Simulation summary

hexagonal Mg3Se2Te (P6_3mc)
functional: PET-OMAD-S+D3(BJ) (machine-learned potential)
remark: without LO-TO splitting
highest zone-center phonon frequency: 325 cm⁻¹

rhombohedral BAlAsSb (R3m)
functional: DFT-PBE
remark: without LO-TO splitting
highest zone-center phonon frequency: 530 cm⁻¹

tetragonal scandium lead titanium oxide (Sc2PbTiO6) (P4/mmm)
functional: SevenNet-0 (machine-learned potential)
remark: without LO-TO splitting
highest zone-center phonon frequency: 825 cm⁻¹

CoNiIn2 (P4/mmm)
functional: DFT-PBEsol
remark: without LO-TO splitting
highest zone-center phonon frequency: 197 cm⁻¹

gamma-CuBr (F-43m), under biaxial strain of +2% in the (111) plane, other dimensions fixed
functional: PET-MAD-S 1.6 (machine-learned potential)
remark: without LO-TO splitting
highest zone-center phonon frequency: 120 cm⁻¹
experimental value: unstrained CuBr (F-43m): highest zone-centre phonon 138 cm⁻¹ (single crystal, 80 K, Raman)

Ga2SeS, sheet
functional: DFT-PBEsol
remark: without LO-TO splitting
highest zone-center phonon frequency: 338 cm⁻¹

trigonal ordered CdS0.75Te0.25 (P3m1), -3.6% biaxial strain parallel to (0001)
functional: DFT-PBEsol
remark: without LO-TO splitting
highest zone-center phonon frequency: 305 cm⁻¹

monoclinic ScInSi2O7 (C2)
functional: MACE-MPA-0 (machine-learned potential)
remark: without LO-TO splitting
highest zone-center phonon frequency: 1083 cm⁻¹

tetragonal potassium sodium gold oxide (KNa2AuO2) (I4mm)
functional: DFT-r2SCAN
remark: without LO-TO splitting
highest zone-center phonon frequency: 586 cm⁻¹

B2 PdAl, -0.5% biaxial strain parallel to (110)
functional: MEAM (force field)
remark: without LO-TO splitting
highest zone-center phonon frequency: 267 cm⁻¹

NiAs-type PtSb (P63/mmc)
functional: DFT-PBEsol
remark: without LO-TO splitting
highest zone-center phonon frequency: 188 cm⁻¹

Sc2SeTe2, sheet
functional: PET-OMat-S (machine-learned potential)
remark: without LO-TO splitting
highest zone-center phonon frequency: 252 cm⁻¹

2H-GaSb, under biaxial strain of +2% in the (10-10) plane, other dimensions fixed
functional: DFT-PBEsol
remark: without LO-TO splitting
highest zone-center phonon frequency: 213 cm⁻¹
experimental value: unstrained GaSb (zinc blende, F-43m): highest zone-centre phonon 225.6 cm⁻¹ (Raman scattering)

tetragonal magnesium lutetium oxide (MgLu2O4) (I4/mmm), under 3 GPa
functional: DFT (LDA)
remark: without LO-TO splitting
highest zone-center phonon frequency: 987 cm⁻¹

CdPb2SeTe2 (P3m1)
functional: DFT-PBE
remark: without LO-TO splitting
highest zone-center phonon frequency: 137 cm⁻¹

zinc-blende AlAs, +0.75% axial strain in the [111] direction
functional: GFN1-xTB (tight binding)
remark: without LO-TO splitting
highest zone-center phonon frequency: 336 cm⁻¹
experimental value: unstrained AlAs (zinc blende, F-43m): highest zone-centre phonon 363 cm⁻¹ (Raman)